Simulation summary

Compound & Space group & Case & Method & Remark & Result & measured \\
\hline
BeSi2C3 & P63/mmc & - & r2SCAN & - & volume per atom 9 Å^3/atom & - \\
SnSi2O6 & C2/c & (11-1) facet & r2SCAN & - & specific surface energy 1.1 J m-2 & - \\
Y3AlO6 & R-3 & - & r2SCANh & - & net magnetic moment μ 0.0 μ_B/atom & - \\
CaCo2B2 & Fddd & - & r2SCAN & - & calculated energy band gap 0.0 eV & - \\
β-B2O3 & Cmc21 & - & r2SCAN & - & bulk modulus 174 GPa & bulk modulus = 169 GPa (powder, synchrotron X-ray diffraction in a diamond anvil cell) \\
cubic Cr3B7O13Br & - & - & r2SCAN+U & - & bulk modulus 169 GPa & - \\
Nb4KrF22 & P-1 & - & r2SCAN+rVV10 & - & modulus of elasticity in shear 8 GPa; elastic modulus (E) 20 GPa & - \\
Tl11CuPa4F32 & Cm & - & PBE0 & - & volume per atom 20 Å^3/atom & - \\
YSi & Cmcm & - & r2SCAN & - & formation energy from the elements -0.9 eV per atom & - \\
Rb2MgZn2Si2H10 & P-1 & (010) surface & r2SCAN & - & specific surface energy 0.1 J m-2 & - \\
Ti4In2N & I41/amd & - & r2SCAN & - & volume per atom 16 Å^3/atom & - \\
Li14Ir5B10C10 & R-3m & (0001) facet & r2SCAN+D4 & - & specific surface energy 0.2 J m-2 & - \\
Tl3Sc5O12 & R3 & V_O⁰, O-rich limit & r2SCAN & - & defect formation enthalpy ΔH_f 2.2 eV & - \\
AgZn2AlTe4 & Pmn21 & - & r2SCAN & - & bulk modulus 48 GPa & - \\
WTcIr2 & Ama2 & - & r2SCAN & - & net magnetic moment μ 0.0 μ_B/atom & - \\
Tb6PtI10 & P-1 & - & HSE06 & 4f levels left out & calculated energy band gap 1.1 eV & - \\